Computed values

1. MnP-type iron arsenide (space group Pnma), under biaxial strain of +2.4% in the (010) plane, other dimensions fixed: r2SCAN theoretical band gap Eg 0.00 eV [observed: unstrained FeAs (Pnma): band gap = 0 eV (metallic, no gap)]
2. příbramite (copper antimony diselenide), -1.5% biaxial strain parallel to (001): PBEsol directional harmonic mean hole mass ⟨1/mh*⟩⁻¹ 1.049 m₀
3. Ga₂AlN₃ (space group P6₃mc): PBEsol relative energy taking the P3m1 atomic ordering with 33% unlike-species pairs as zero 0.030 meV/atom
4. LaOs₃Pb₂ (space group P6/mmm), pressure: 3 GPa: PBEsol DOS within ~0.2 eV of EF 1.268 states/eV per atom
5. Mg₂PBr, sheet: WC theoretical Eg^dir 0.991 eV
6. Ge2SiN4 (space group P21/m), +2.4% biaxial strain in the (001) plane: LDA (remark: doubtful) ΔE vs. the undeformed cell 15.57 meV/atom
7. NaHTeO₄ (space group P2₁/c): LAK (remark: doubtful) directional harmonic mean hole mass ⟨1/mh*⟩⁻¹ 4.729 m₀
8. Ga₄Se₃Te₃, sheet: revTPSS directional harmonic mean hole mass ⟨1/mh*⟩⁻¹ 0.193 m₀
9. In₇N₂P₃As₂ (space group Cm), -0.5% biaxial strain parallel to (010): GFN1-xTB (tight binding) volume 23.3 Å³ per atom
10. Na₃Mn₂PdO₆ (space group C2/m): r2SCAN magnetic moment per atom 0.75 Bohr magnetons per atom
11. hafnium silicon telluride (HfSiTe), sheet, biaxial strain ε∥ = +1%: PBEsol ΔE vs. the undeformed cell 2.661 meV/atom, average in-plane stress σ2D (+ tensile, − compressive) 2.031 N/m
12. AuCo4GaS8 (space group F-43m): PET-OMat-S (machine-learned potential) enthalpy of formation -0.44 eV atom⁻¹
13. Al₄Se₃S (space group P3m1): MACE-MPA-0+D3(BJ) (machine-learned potential) B0 39 GPa
14. BaAl₂HfO₆ (space group Imm2): AM05 CBM effective mass 1.44 m₀
15. TaNb2VO10 (space group Amm2): PBEsol volume 16.3 Å³ per atom
16. BiSbSe₃, sheet: TPSS (remark: doubtful) directional harmonic mean hole mass ⟨1/mh*⟩⁻¹ 0.574 m₀
17. Ta₂Si₄C₅ (space group R-3m): PET-OMAD-S (machine-learned potential) (remark: doubtful: it includes the strain energy of another functional's geometry) enthalpy of formation -0.07 eV atom⁻¹
18. rock-salt zinc sulfide (space group Fm-3m): PBE (remark: doubtful) DOS within ~0.2 eV of EF 0.119 states/eV per atom
19. Ag₃Au₃GaSb (space group R3m): PET-OMat-S (machine-learned potential) lowest optical-branch frequency at the BZ center (negative for an imaginary mode) 16.40 cm^-1
20. cubic Laves phase Au₂Pb, +1.6% biaxial strain parallel to (001): LDA (remark: doubtful: the k-mesh, or the interpolation on it, may be too coarse) volume 20.8 Å³ per atom [observed: unstrained Au2Pb (Fd-3m): volume = 20.75 Å³/atom (diffraction)]
21. SRO (SrRuO₃) (space group I4/mcm), uniaxial [100] strain of +3.6%: PBEsol c lattice constant 7.832 angstrom, D_calc 6.514 g/cc, mean nearest-neighbour distance 2.088 angstrom, minimum first-shell distance around Ru 1.958 angstrom, longest Ru bond length in the first coordination shell 1.995 angstrom, average strain perpendicular to the loading direction -1.132 % [observed: unstrained SrRuO3 (orthorhombic perovskite, Pnma): density = 6518 kg/m³]
22. LaPtNiSi₂ (space group I4mm): SCAN (remark: doubtful: it includes the strain energy of another functional's geometry) enthalpy of formation -0.99 eV atom⁻¹
23. MnFe2Ni9 (space group Cmmm): MEAM (force field) (remark: without LO-TO splitting) ω_max(Γ) 306 cm^-1
24. CsCl-type LiAu (space group Pm-3m), +3% biaxial strain in the (111) plane: AM05 DOS within ~0.2 eV of EF 0.231 states/eV per atom, Fermi velocity averaged over the Fermi surface 11.34 10⁵ m/s, ΔE vs. the undeformed cell 12.87 meV/atom, direction-averaged in-plane stress σip (positive for tension) 4.382 GPa